| crystal | space group | case | lab value | theory | remark | result |
|---|---|---|---|---|---|---|
| BiIn<sub>5</sub>Au<sub>6</sub> | R32, rhombohedral | under uniaxial strain of +1.5% in the [1-100] direction | - | HSE12 | - | density of states within about 0.4 eV of the Fermi energy 0.296 states/eV per atom; strain energy per atom 0.218 meV/atom; uniaxial stress (tension positive) 0.351 GPa |
| MgGa2O4 | Pnma | +1.12% shear strain between [100] and [010] | - | M05 | - | theoretical bandgap 5.74 eV |
| BiScBa<sub>2</sub>O<sub>6</sub> | Fm-3m, cubic | - | - | DFT-PBEsol | doubtful | orientationally averaged effective hole mass (harmonic average) 1.125 m_e |
| Au<sub>2</sub>SbSe | R-3m, rhombohedral | - | - | r2SCAN+SOC | doubtful: it includes the strain energy of another functional's geometry | ΔH<sub>f</sub> -0.02 eV atom⁻¹ |
| Sn<sub>2</sub>HfSSe<sub>5</sub> | P3m1, trigonal | under uniaxial strain of -0.75% in the [1-100] direction | - | rev-vdW-DF2 | - | orientationally averaged effective hole mass (harmonic average) 0.477 m_e; strain energy per atom 0.472 meV/atom; uniaxial stress (tension positive) -0.757 GPa |
| Al<sub>3</sub>CoNi<sub>2</sub> | P4/mmm, tetragonal | in the Pt<sub>2</sub>CoAl<sub>3</sub> lattice | - | WC | - | density of states within about 0.2 eV of the Fermi energy 0.499 states/eV per atom |
| K2BrI | P4/mmm | - | - | DFT-PBEsol | - | orientationally averaged effective hole mass (harmonic average) 1.062 m_e; Voigt–Reuss–Hill shear modulus 7.03 GPa; E<sub>VRH</sub> 18.03 GPa; C<sub>11</sub> 22.87 GPa; C<sub>12</sub> 14.48 GPa |
| Sn<sub>5</sub>CdTe<sub>6</sub> | C2/m, monoclinic | +3% biaxial strain parallel to (001) | - | DFT (r2SCAN) | - | cell length a 7.969 Å; lattice parameter b 13.81 Å; cell length c 7.555 Å; ρ 6.274 g/cc; mean nearest-neighbour distance 3.153 Å; shortest Sn–neighbor distance in the first coordination shell 3.183 Å |
| VPt4Si5 | P3m1 | - | - | DFT (r2SCAN) | - | average volume per atom 16.1 Å^3/atom |
| Cd<sub>3</sub>Hf<sub>9</sub>CN<sub>2</sub> | P-3m1, trigonal | in the Ti<sub>9</sub>Cd<sub>3</sub>CN<sub>2</sub> lattice | - | DFT (r2SCAN) | - | density of states within about 0.4 eV of the Fermi energy 0.406 states/eV per atom |
| CdHgTe<sub>2</sub> | P6<sub>3</sub>mc, hexagonal | - | - | DFT-PBEsol | - | average volume per atom 34.4 Å^3/atom |
| Al<sub>3</sub>CuCo<sub>2</sub> | P4/mmm, tetragonal | +1.5% biaxial strain parallel to (100), zero out-of-plane strain | - | DFT-PBEsol | - | theoretical bandgap 0.00 eV |
| HgAgCr<sub>4</sub>Se<sub>8</sub> | F-43m, cubic | - | - | TPSS | - | total magnetic moment per atom 0.80 μB/atom |
| TiZrCr<sub>2</sub>N<sub>4</sub> | C2/m, monoclinic | ferromagnetic alignment | - | DFT (LDA) | - | total magnetic moment per atom 0.49 μB/atom |
| PtCuAl | Imma | at 2.5 GPa | - | DFT-PBEsol | - | average volume per atom 13.1 Å^3/atom |
| CaAg<sub>2</sub>SiSSe<sub>3</sub> | Cm, monoclinic | - | - | MACE-MPA-0 (machine-learned potential) | - | average volume per atom 26.0 Å^3/atom |
| PtZr<sub>3</sub>S<sub>6</sub>Se<sub>2</sub> | P3m1, trigonal | -1.5% biaxial strain parallel to (0001) | - | HSE06+D3 | - | (0001) out-of-plane strain 0.938 % |
| BiAlCa<sub>2</sub>O<sub>6</sub> | Fm-3m, cubic | - | - | MACE-MPA-0 (machine-learned potential) | - | average volume per atom 12.7 Å^3/atom |
| SnLu<sub>2</sub>Te | I-42d, tetragonal | in the In<sub>2</sub>SnTe lattice | - | hybrid DFT (HSE06) | - | theoretical bandgap 0.67 eV |
| CO2 | P42/mnm | started as P42/mnm | CO2 (Pa-3): volume 14.82 Å³/atom (150 K, diffraction) | SCAN+rVV10 | - | average volume per atom 12.9 Å^3/atom |
| VMnGa | I4mm | - | - | PBEsol+DMFT | - | maximum long-time d-shell magnetic moment in the paramagnetic phase 0.358 μB; instantaneous d-shell moment (maximum over sites) 1.956 μB; quasi-particle mass in units of the bare band mass 1.416 |
| CdCoFe | P3m1, trigonal | - | - | DFT (r2SCAN) | - | density of states within about 0.2 eV of the Fermi energy 0.853 states/eV per atom; spin polarisation in the vicinity of the Fermi level -64.49 %; largest atomic spin magnetic moment 2.923 μB |
| Pb3CdS4 | Amm2 | - | - | r2SCAN+rVV10 | - | orientationally averaged effective hole mass (harmonic average) 0.250 m_e |
| Cd2Hg4S3Se3 | Cm | -1.6% biaxial strain in the (100) plane | - | Stillinger-Weber (force field) | - | average volume per atom 26.1 Å^3/atom |
| CaAs | P6<sub>3</sub>/mmc, hexagonal | starting from the NiAs-type structure | - | DFT (r2SCAN) | - | ΔH<sub>f</sub> -0.95 eV atom⁻¹ |
| AlGaBP<sub>3</sub> | Imm2, orthorhombic | - | - | DFT (r2SCAN) | - | ΔH<sub>f</sub> -0.37 eV atom⁻¹ |
| Al<sub>3</sub>PtW<sub>2</sub> | R-3m, rhombohedral | - | - | TASK | - | theoretical bandgap 0.00 eV |
| Sc2NbAs3 | I4/mmm | - | - | SCAN+rVV10 | doubtful: the cell isn't fully relaxed | average volume per atom 19.2 Å^3/atom |
| ZnAu<sub>2</sub>SiSe<sub>4</sub> | Pmn2<sub>1</sub>, orthorhombic | - | - | DFT (r2SCAN) | doubtful | orientationally averaged effective hole mass (harmonic average) 0.656 m_e |
| CuNi<sub>2</sub>Ru<sub>3</sub> | P3m1, trigonal | - | - | DFT (r2SCAN) | - | average volume per atom 12.4 Å^3/atom |
| FePO | P2<sub>1</sub>/c, monoclinic | - | - | DFT (r2SCAN) | - | total magnetic moment per atom 0.33 μB/atom |
| VMnRbF<sub>6</sub> | P312, trigonal | - | - | DFT-PBEsol | - | average volume per atom 17.2 Å^3/atom |